CoFeZr (space group Imma)
functional: DFT-r2SCAN
maximum atomic magnetic moment μ_max: 2.56 μ_B
saturation magnetic polarisation Js: 0.75 T
modulus of the electron spin polarization P(EF): 14 %

CdKSb (space group P4/nmm)
functional: the RPA on formation and cohesion (on PBEsol's orbitals)
RPA-calculated E_form: -0.46 eV per atom
RPA atomization energy per atom: 1.95 eV per atom

Cs2WO4 (space group C2/m)
functional: r²SCAN+rVV10
E_form: -2.4 eV per atom

Tc2Ca (space group P63/mmc)
functional: DFT-r2SCAN
E_form: 0.2 eV per atom

VGeAs (space group P21/m), nonmagnetic calculation
functional: DFT-r2SCAN
mass density: 6.97 g/cm3
E_coh: 4.02 eV per atom
density of states at the Fermi level: 0.396 per eV per atom

H6OSiF2 (space group P1)
functional: r²SCAN+D3
atomic volume: 10 Å^3/atom

PtCaGe (space group Pnma)
functional: DFT-PBE
mass density: 8.49 g/cm3
E_coh: 4.63 eV per atom
density of states at the Fermi level: 0.45 per eV per atom

PdMn2Sr2Sb4 (space group P4mm)
functional: DFT-r2SCAN
maximum atomic magnetic moment μ_max: 4.14 μ_B
saturation magnetic polarisation Js: 0.00 T
modulus of the electron spin polarization P(EF): 0.0 %
ferromagnetic stabilization energy relative to the lowest competing magnetic order: -235.9 meV per magnetic atom

tungsten trifluoride (WF3) (space group Fd-3m)
functional: r²SCAN+U
net spin moment: 0.0 μ_B/atom

ytterbium oxide (Yb2O3) (space group Pmma)
functional: r²SCAN+rVV10
calculated Eg: 0.5 eV
experiment: Yb2O3 (Ia-3): band gap 5.2 eV

SmZnGa3 (space group I-4m2)
functional: DFT-r2SCAN
mass density: 7.51 g/cm3
density of states at the Fermi level: 0.247 per eV per atom

sodium holmium fluoride (NaHoF4) (space group P4/mmm)
functional: r²SCAN+rVV10
E_form: -4.1 eV per atom
experiment: NaHoF4 (alloy, P-6): formation enthalpy -2308 kJ/mol (298 K, oxide melt solution calorimetry)

manganese selenite (MnSeO3) (space group C2/m)
functional: r²SCAN+U
atomic volume: 15 Å^3/atom
experiment: MnSeO3 (P21/c): volume 14.76 Å³/atom (293 K, diffraction)

SrAg2O2 (space group I41/amd)
functional: DFT-r2SCAN
calculated minimum direct band gap: 1.79 eV

Cs2SbAs2 (space group Fmmm)
functional: DFT-r2SCAN
net spin moment: 0.0 μ_B/atom

Ni2Mn5O12 (space group P-1)
functional: DFT-PBE
maximum atomic magnetic moment μ_max: 2.35 μ_B
saturation magnetic polarisation Js: 0.00 T
ferromagnetic stabilization energy relative to the lowest competing magnetic order: -101 meV per magnetic atom

AuRbS3 (space group C2/c)
functional: DFT-HSE06
calculated minimum direct band gap: 2.95 eV

Tc2AcNaO6 (space group Pmma)
functional: r²SCAN+rVV10
mass density: 7.31 g/cm3
signed distance to the hull of all other phases (positive above): 6 meV atom⁻¹
E_coh: 5.88 eV per atom

WFeO4Cl (space group P4/nmm)
functional: r²SCAN+U+rVV10
mass density: 4.92 g/cm3
signed distance to the hull of all other phases (positive above): 53 meV atom⁻¹

FeCu3K2S4 (space group C222)
functional: DFT-r2SCAN
E_form: -0.8 eV per atom

strontium bromide iodide (SrIBr) (space group P21/c)
functional: r²SCAN+rVV10
atomic volume: 36 Å^3/atom

Bi2BaO6 (space group P-31m)
functional: G0W0 with spin-orbit coupling
calculated Eg: 3.2 eV
experiment: optical gap 2.6 eV (diffuse reflectance)

Heusler Rh2CuSn (space group Fm-3m)
functional: DFT-r2SCAN
shear modulus μ: 72 GPa
E-modulus: 194 GPa

Ni5NaO6 (space group C2/m)
functional: DFT-r2SCAN
maximum atomic magnetic moment μ_max: 1.58 μ_B
saturation magnetic polarisation Js: 0.11 T
modulus of the electron spin polarization P(EF): 100 %
ferromagnetic stabilization energy relative to the lowest competing magnetic order: -81 meV per magnetic atom